DFT results

We ran r2SCAN+rVV10 on trigonal SnSb2I2 (P-3m1) and found that its bulk modulus is 18 GPa. We ran hybrid DFT (HSE06) on monoclinic ScHgO2 (C2/m) and found that its calculated band gap is 1.8 eV. We ran DFT (r2SCAN) on LaRuGe (P4/nmm) and found that its net magnetic moment is 0.0 μB per atom. When V2Pd2N (R-3m) is calculated with DFT (r2SCAN), the largest atomic moment is 0.60 μB, the magnetisation is 0.00 T, the size of the spin polarisation at Fermi level is 0.00 % and the lead of parallel spins over the best other order is -5 meV per magnetic atom. We ran DFT (r2SCAN) on rhombohedral Be3B13N15(11-23) surface (R3m) (remark: may be polar) and found that its surface energy is 2.9 J/m². When the (310) surface of Lu12Zr10GeSiO42 (Cm) is calculated with DFT (r2SCAN), the surface energy is 1.3 J/m². When Ba8CaAg3Bi4O24 (Pm-3m) is calculated with r2SCAN+rVV10, the formation energy is -1.9 eV per atom. When Rb2SnO2 (P212121) is calculated with DFT (r2SCAN), the bulk modulus is 20 GPa. We ran DFT (r2SCAN) on tetragonal pentatungsten trisilicide (P4/nmm) and found that its formation energy is -0.2 eV per atom. When W5Si3 (I4/mcm) is measured, the formation enthalpy is -170 kJ/mol. We ran hybrid DFT (HSE06) on a neutral O vacancy in Pb5Zr2Ti3O15 (Pmm2) and found that its change of the net moment by a vacancy is 0.00 μB. We ran r2SCAN+rVV10 on rhombohedral Bi3SrBaK3S8 (R-3m) and found that its formation energy is -1.3 eV per atom. We ran DFT (r2SCAN) on monoclinic Ti3B8O6N8 (P21) and found that its density is 2.87 g/cm³, its energy above competing phases is 66 meV/atom and its cohesive energy is 6.75 eV/atom. We ran r2SCAN+rVV10 on orthorhombic Al3In2As5 (Pmn21) and found that its formation energy is -0.5 eV per atom. When GdTaO4 (P2/c) is calculated with hybrid DFT (HSE06), the volume is 13 Å³ per atom. Experimentally, it has a volume of 12.61 Å³/atom (diffraction). We ran r2SCAN+rVV10 on hexagonal NaRb2(0001) surface (P63/mmc) and found that its work function is 2.4 eV. We ran DFT (r2SCAN) on tetragonal CoTi2(001) surface (I4/mmm) and found that its work function is 3.8 eV. When a neutral O monovacancy in monoclinic Ti8In3O17 (C2/m) is calculated with DFT (r2SCAN), the change of the net moment by a vacancy is -3.32 μB. We ran DFT (r2SCAN) on Ti4AgGa7Al4 (Pmmm) and found that its formation energy is -0.4 eV per atom. When triclinic Ca4CN4 (P-1) is calculated with hybrid DFT (HSE06), the net magnetic moment is 0.0 μB per atom. When trigonal Mg8Th6Na2RbP8N6H (P3m1) is calculated with r2SCAN+rVV10, the volume is 20 Å³ per atom. When tetragonal Zn4Nd5I (P4/mmm) is calculated with r2SCAN+rVV10, the shear modulus is 25 GPa and the Young's modulus is 64 GPa. We ran DFT (r2SCAN) on tetragonal Ir3Co (I4/mmm) and found that its volume is 14 Å³ per atom. We ran the study of doping limits (r2SCAN+rVV10, against HSE06's band edges) on triclinic C8P4N12S8 (P-1) and found that its n-type doping limit below the conduction-band bottom is 1.34 eV, its p-type doping limit above the valence-band top is 0.57 eV and its higher doping limit is 1.34 eV. When SnS (R3) is calculated with r2SCAN+rVV10, the calculated least direct gap is 1.69 eV. In the lab, SnS (orthorhombic, Pnma) shows a smallest direct gap of 1.3 eV.